Compound & Symmetry & Functional & Volume [Å³ per atom] & measured \\
\hline
YPuI$_{4}$ & P2/m & r²SCAN+rVV10 & 37 & - \\
Na5P3O10 & C2/c & r²SCAN & 13 & volume 13.04 Å³/atom (diffraction) \\
CoRu$_{5}$Ga$_{6}$ & Immm & r²SCAN & 13 & - \\